Computed values

When Hf2GeN4 (I-42d) is calculated with r2SCAN+D3(BJ), the hole effective mass (harmonic mean over directions) is 0.865 m0 and the highest zone-center phonon frequency of the computed cell is 802.0 cm⁻¹.

In the lab, Sr2In2O5 (Ima2) shows a volume of 15.46 Å³/atom (diffraction). We ran SG4 on brownmillerite Sr2In2O5 and found that its atomic volume is 15.5 Å^3/atom.